Calculated properties

NiPtFeMn (Pmmm, no. 47) ((010)-plane biaxial strain: -1.5%) was studied in GGA-PBEsol (remark: not the ground state), where its total magnetic moment per atom equals 1.36 μB per atom.
Within PBE+D3(BJ), WTaS4 (P-6m2, no. 187) ((0001)-plane biaxial strain: -0.5%) is found to have an a of 3.212 Å, a unit-cell parameter c of 12.05 Å, a density of 7.604 g/cm3, an average nearest-neighbor distance of 2.433 Å, a smallest first-neighbour distance of tantalum of 2.447 Å and a maximum first-shell bond length around tantalum of 2.447 Å.
InBNP (P3m1, no. 156) ((0001)-plane biaxial strain: -1.6%) was studied in PBE+D3, where its mean atomic volume equals 13.6 Å^3/atom.
Within LDA, Ta10Ge3Si3 (Fmm2) (+0.8% uniaxial strain along [100]) is found to have a near-Fermi-level density of states (DOS, window half-width ≈ 0.4 eV) of 0.379 states/eV per atom.
Within GGA-PBE, MnMgOS (Cm, no. 8) is found to have an enthalpy of formation of -1.37 eV/atom.
La2TiAl3O9 (Cmmm) was studied in AM05, where its near-Fermi-level density of states (DOS, window half-width ≈ 0.4 eV) equals 0.200 states/eV per atom, its spin polarisation of the electronic states near the Fermi level equals 99.24 % and its maximum atom-resolved spin moment equals 1.008 Bohr magnetons.
SnGeSi2O8 (Amm2, no. 38) was studied in GGA-PBE, where its hole effective mass mh* harmonically averaged over directions equals 1.492 mₑ and its E − E(Pmmm ordering) equals -7.587 meV per atom.
Fe7MnB4 (Cmm2, no. 35) was studied in r²SCAN (remark: doubtful: it includes the strain energy of another functional's geometry), where its enthalpy of formation equals -0.20 eV/atom.
Within LDA, Al7P2As5 (R3m, no. 160) ((0001)-plane biaxial strain: +0.5%) (remark: doubtful) is found to have an electron band mass of 0.36 mₑ.
MoTaS2Se2 (P3m1, no. 156) (at 1.5 GPa) was studied in PBE+D3(BJ), where its a equals 3.274 Å, its unit-cell parameter c equals 12.14 Å, its density equals 7.354 g/cm3 and its average nearest-neighbor distance equals 2.470 Å.
Pb2ZrTiO6 (lead zirconate titanate 50/50) (P4mm, no. 99) was studied in GGA-PBE (remark: doubtful: it includes the strain energy of another functional's geometry), where its enthalpy of formation equals -2.38 eV/atom.
CoAgCu2Al6 (P3m1) (+1.6% uniaxial strain along [0001], other dimensions held) was studied in GGA-PBEsol, where its near-Fermi-level density of states (DOS, window half-width ≈ 0.2 eV) equals 0.214 states/eV per atom and its tension-positive uniaxial stress equals 3.920 GPa.
ZrAl4C4 (P-3m1, no. 164) was studied in GGA-PBEsol (remark: doubtful: it includes the strain energy of another functional's geometry), where its enthalpy of formation equals -0.28 eV/atom.
Within GFN1-xTB (tight binding), Ni6ZrSi6 (P6/mmm, no. 191) (+0.75% axial strain in the [0001] direction) is found to have an E_strain of 0.654 meV per atom and a tension-positive uniaxial stress of 1.448 GPa.
Within GGA-PBEsol, ilmenite sodium metabismuthate (R-3, no. 148) (remark: doubtful) is found to have a hole effective mass mh* harmonically averaged over directions of 4.499 mₑ.
Within r²SCAN, alpha-aluminum trihydride ((0001)-plane biaxial strain: -0.8%) is found to have a mean atomic volume of 8.2 Å^3/atom. Experimentally, unstrained AlH3 (Pnnm) has a volume of 9.52 Å³/atom (293 K, diffraction).
Ti3VSi2Ge2 (Pm, no. 6) was studied in revPBE, where its near-Fermi-level density of states (DOS, window half-width ≈ 0.2 eV) equals 0.532 states/eV per atom.
Cu4CdS5 (R3m, no. 160) was studied in PET-MAD-S 1.6 (machine-learned potential), where its arithmetic mean of the Voigt and Reuss shear moduli equals 18.80 GPa, its modulus of elasticity (Hill average) equals 52.38 GPa, its second-order elastic constant C11 equals 105.0 GPa, its second-order elastic constant C12 equals 67.54 GPa, its second-order elastic constant C13 equals 64.16 GPa and its second-order elastic constant C33 equals 134.6 GPa.
Within GGA-PBEsol, TlNaO (P63mc, no. 186) ((0001)-plane biaxial strain: +0.5%) (remark: without LO-TO splitting) is found to have a maximum zone-center phonon frequency (no LO-TO splitting) of 416 1/cm.
NiCoRuGe6 (Imm2, no. 44) was studied in PET-OMat-S (machine-learned potential) (remark: without LO-TO splitting), where its maximum zone-center phonon frequency (no LO-TO splitting) equals 227 1/cm.
Within LDA, Bi2LiKO6 (R32, no. 155) (-2% axial strain in the [1-100] direction) is found to have a mean atomic volume of 13.3 Å^3/atom.
In4Se3S (R3m, no. 160) ((0001)-plane biaxial strain: -2.4%) was studied in PBE0@PBE, where its calculated direct gap Eg,dir equals 1.866 eV.
CaAg2SiO4 (I-42m, no. 121) was studied in BLYP (remark: doubtful: the gap is so narrow that the bands may be crossed or inverted), where its calculated band gap equals 0.13 eV.
Ta3Zr3C4 (P-3m1, no. 164) (at 5 GPa) was studied in GGA-PBEsol, where its a equals 3.167 Å, its unit-cell parameter c equals 15.84 Å, its density equals 10.43 g/cm3, its average nearest-neighbor distance equals 2.193 Å and its mean distance between the Zr site and its first-shell neighbors equals 2.254 Å.